[optB88-vdW] TaCr3Al2C2 (P3m1): near-Fermi-level density of states (DOS, window half-width ≈ 0.4 eV) = 0.759 states/eV per atom
[PBEsol+DMFT] Ti2CrN3 (P-3m1): max. long-lived d moment (PM state) = 2.051 Bohr magnetons, largest instantaneous d-electron local moment = 2.536 Bohr magnetons
[hybrid DFT (HSE06)] ordered Sr0.5Ca2.5Zn2 (110) surface (P4/mmm), film 5.2 angstroms in thickness: calculated band gap = 0.00 eV
[DFT (r2SCAN)] HfFePd6 (P63/mmc), neutral Pd-site vacancy (V_Pd) (site 2 of 2), 32-site supercell: near-Fermi-level density of states (DOS, window half-width ≈ 0.4 eV) = 0.445 states/eV per atom, spin polarisation of the electronic states near the Fermi level = -26.03 %, total spin moment ms of the cell = 16.83 Bohr magnetons, maximum atom-resolved spin moment = 3.678 Bohr magnetons
[DFT (r2SCAN)] NiNb2S4TeSe (P-1) (remark: doubtful: it includes the strain energy of another functional's geometry): ΔEf = -0.86 eV per atom
[DFT (LDA)] FeCoNi4S8 (I-4m2), N substituting for S (next to 1 Co and 3 Ni), 1 in 16: near-Fermi-level density of states (DOS, window half-width ≈ 0.4 eV) = 0.551 states/eV per atom
[DFT (r2SCAN)] Mg4NiO5 (100) surface (C2/m), film 8.6 angstroms in thickness: mean NN distance = 1.974 Å, extent of the slab's atomic coordinates along the surface normal = 7.488 Å, shortest interatomic distance = 1.879 Å
[rVV10] CdBr2 (R-3m), nanosheet, 4L: ionization energy = 7.27 eV
[DFT (r2SCAN)] B20 CoSi (P213), In substituting for Co, 1 in 16: energy of substitution = 5.03 eV
[DFT (r2SCAN)] Pd5Zn (P4/mmm): V/N = 14.7 Å³/atom
[vdW-DF2] CoCu2Al2 (I4mm): near-Fermi-level density of states (DOS, window half-width ≈ 0.2 eV) = 0.424 states/eV per atom, spin polarisation of the electronic states near the Fermi level = 11.49 %, maximum atom-resolved spin moment = 0.370 Bohr magnetons
[HISS] ordered BaRuAs0.5P0.5 (Imma): near-Fermi-level density of states (DOS, window half-width ≈ 0.4 eV) = 0.435 states/eV per atom, mixing energy relative to BaRuP and BaRuAs in the P4/nmm structure = 1.597 meV per atom
[MS0] LaAu6Si2 (P4/mmm): near-Fermi-level density of states (DOS, window half-width ≈ 0.4 eV) = 0.335 states/eV per atom
[MACE-MPA-0 (machine-learned potential)] SrLa2Sn2 (P4/mbm), (100) surface, 9.0 Å film: E_surf = 0.78 J/m²
[PET-OMat-S (machine-learned potential)] Mg15Sb (P-6m2), neutral Ar at an interstitial site (Ar_i), Sb-rich case, periodic cell with 48 atoms: defect formation energy = 2.75 eV
[hybrid DFT (HSE06)] Pb4SnS4Se (010) surface (Imm2), film 8.9 angstroms in thickness: E_surf = 0.20 J/m²
[DFT-PBEsol] Mg3RuZn8 (P3m1), Cd-for-Mg substitution (Cd_Mg) (next to 1 Mg, 3 Ru and 12 Zn), sublattice concentration 1/9: near-Fermi-level density of states (DOS, window half-width ≈ 0.4 eV) = 0.251 states/eV per atom
[hybrid DFT (HSE06)] La3FeC3 (Cmcm), (001) surface, 5.4 Å film: net magnetic moment μ = 0.30 μB/atom
[hybrid DFT (HSE06)] Nb2WAlC2 (P3m1), Mo-for-W substitution (Mo_W) (3-fold site), sublattice concentration 1/8 (remark: doubtful: the cells may differ in a second way, such as a distortion that only some of them made, so their differences needn't come from the stated change): near-Fermi-level density of states (DOS, window half-width ≈ 0.4 eV) = 0.321 states/eV per atom
[DFT (r2SCAN)] half-Heusler TiIrAs (110) surface (F-43m), film 4.2 angstroms in thickness: mean NN distance = 2.387 Å, extent of the slab's atomic coordinates along the surface normal = 2.287 Å, shortest interatomic distance = 2.328 Å
[hybrid DFT (HSE06)] AgCdInSe3 (010) surface (Cm), film 10.7 angstroms in thickness: calculated band gap = 1.81 eV
[hybrid DFT (HSE06)] scheelite-type CaMoO4 (I41/a): calculated max. energy gap near EF = 4.884 eV, calculated highest occupied to lowest unoccupied eigenvalue gap = 4.884 eV; vs experiment: band gap = 3.79 eV (tetragonal scheelite, powder, UV-vis diffuse reflectance)
[DFT-PBEsol] PtAu (R-3m), Ni-for-Pt substitution (Ni_Pt), sublattice concentration 1/16: near-Fermi-level density of states (DOS, window half-width ≈ 0.4 eV) = 0.726 states/eV per atom
[DFT (r2SCAN)] BeZn2S3 (Imm2): ΔEf = -1.06 eV per atom
[DFT (r2SCAN)] Pt2Pd9Ag (P4/mmm), neutral Pt-site vacancy (V_Pt), 24-site supercell: near-Fermi-level density of states (DOS, window half-width ≈ 0.4 eV) = 1.426 states/eV per atom
[DFT (r2SCAN)] alpha-WP2, neutral interstitial W (W_i), P-rich case, periodic cell with 36 atoms: defect formation energy = 5.33 eV
[BEEF-vdW] HfRuNiSi2 (I-4m2), neutral Ni-on-Hf antisite (Ni_Hf), 25-site supercell: near-Fermi-level density of states (DOS, window half-width ≈ 0.4 eV) = 0.476 states/eV per atom
[hybrid DFT (HSE06)] Sr3Mg2Al4 (010) surface (C2/m), film 7.2 angstroms in thickness: work function Φ = 2.79 eV
[MS0] Hf3ZrSe3Te5 (P3m1), Bi substituting for Te (site 1 of 5), 1 in 20 (remark: doubtful: it includes the strain energy of another functional's geometry): energy of substitution = 1.57 eV
[r²SCAN-L] ordered Mg0.75Cd0.25Se (P-43m), P-for-Se substitution (P_Se), sublattice concentration 1/16: calculated max. energy gap near EF = 2.186 eV, calculated highest occupied to lowest unoccupied eigenvalue gap = 0.000 eV
[DFT-PBEsol] Y3Sn7 (Cmmm), neutral Sn vacancy (site 2 of 4), 30-atom cell: near-Fermi-level density of states (DOS, window half-width ≈ 0.4 eV) = 0.459 states/eV per atom
[r²SCAN+rVV10] Ca2Au3InAl4 (P-4m2), neutral N interstitial, 30-atom cell, from the pure elements: defect formation energy = -0.55 eV